Computed values

LDA predicts that the (001) surface of Sn2InNi8 (Immm) (film thickness 16.4 Å) has a density of states within about 0.2 eV of the Fermi level of 0.959 states/eV per atom. PET-OMat-S+D3(BJ) (machine-learned potential) gives Hg6CdSeTe6 (Imm2) a formation energy of -0.14 eV/atom. HSE06 gives a neutral N vacancy (site 2 of 8) in In3GaAl4N8 (Cm) (32-atom cell, from the pure elements) (remark: doubtful: it includes the strain energy of another functional's geometry) a formation energy of 4.11 eV. mBJ predicts that Si substituting for Bi in KLi6BiO6 (R-3m) (1 in 4) has a net spin moment of the cell of 1 μB and a largest spin moment on one atom of 0.171 μB. r2SCAN predicts that CuRuMo2 (P4mm) has a computed band gap of 0.00 eV. optPBE-vdW predicts that Li9SiGe2 (Immm) has a volume of 14.9 Å³/atom. PBEsol gives a film with its surfaces parallel to the (100) planes of GaAg2SrS4 (thickness ≈ 10 Å, indices referred to the ordered cell, O substituted for the outermost S) a work function of 5.17 eV. SevenNet-0 (machine-learned potential) gives the (001) surface of YCa8 (I4/mmm) (film thickness 5.4 Å) a surface energy of 0.29 J/m2. HSEsol predicts that Pr2O2Te (I4/mmm) has a magnetic moment of 0.80 μB/atom. r²SCAN+SOC predicts that the (100) surface of Nb2HfSi2 (P4/mbm) (film thickness 3.4 Å) has a work function of 4.11 eV. r2SCAN predicts that the (001) surface of Ti4NiAl7 (Immm) (18.0 Å film) has a density of states within about 0.2 eV of the Fermi level of 0.601 states/eV per atom. LAK predicts that the (001) surface of B-Ta2O5 (C2/c) (13.4 Å film) (remark: doubtful: it includes the strain energy of another functional's geometry) has a surface energy of 1.81 J/m2. PBEsol gives the (100) surface of VSiSb (P4/nmm) (film thickness 7.0 Å) a density of states within about 0.2 eV of the Fermi level of 0.753 states/eV per atom, a spin polarisation near the Fermi level of 0.11 % and a largest spin moment on one atom of 1.174 μB. Experimentally, MoTe2 (P63/mmc) has an electron affinity of 4.14 eV (film, 5.6 nm, UPS valence edge combined with the Tauc gap). HSE12 gives a nanosheet of MoTe2 (P-6m2) (thickness 1 layer) an electron affinity of 3.65 eV. WC predicts that the (10-10) surface of InPd3Hf2 (P-3m1) (film thickness 12.0 Å) (remark: doubtful: it includes the strain energy of another functional's geometry) has a surface energy of 1.82 J/m2. HISS predicts that the (11-20) surface of Al3CuY2 (P3m1) (film thickness 4.4 Å) has a work function of 3.54 eV. sX-LDA predicts that a neutral boron interstitial (B(i)) in AlSc3O (Pm-3m) (calculated in a cell of 40 atoms) has a density of states within about 0.4 eV of the Fermi level of 0.576 states/eV per atom. HSE06 predicts that CsRbHOCl (Cm) has a computed smallest direct gap of 4.757 eV. PBEsol+D3(BJ) gives a neutral Li interstitial in Zn2SeTe (Cm) (36-atom cell, from the pure elements) (remark: doubtful: it includes the strain energy of another functional's geometry) a formation energy of 0.05 eV. PBEsol predicts that a neutral vacancy on the oxygen sublattice (VO) (site 5 of 7) in Fe2PbP4O14 (P-1) (42-atom supercell, referenced to the pure elements) (remark: not the ground state) has a formation energy of 4.05 eV. PBEsol predicts that antimony replacing bismuth (SbBi) in BiGaPt5 (P4/mmm) (1 in every 4 substituted) has a substitution energy of -0.82 eV. SCAN+rVV10 predicts that the (100) surface of AuPtLaSi2 (P4/nmm) (film thickness 10.8 Å) has a density of states within about 0.2 eV of the Fermi level of 0.470 states/eV per atom. PET-MAD-S 1.6 (machine-learned potential) predicts that neutral interstitial silver (Ag(i)) in Zn4Ag3MgBa2 (P-4m2) (30-atom supercell, referenced to the pure elements) has a formation energy of 0.49 eV. PBEsol+DMFT gives N substituting for O (site 4 of 6) in In2CrMnO6 (P1) (1 in 18) a largest lasting moment of a d shell in the paramagnet of 3.892 μB and a largest instantaneous moment of a d shell of 3.966 μB.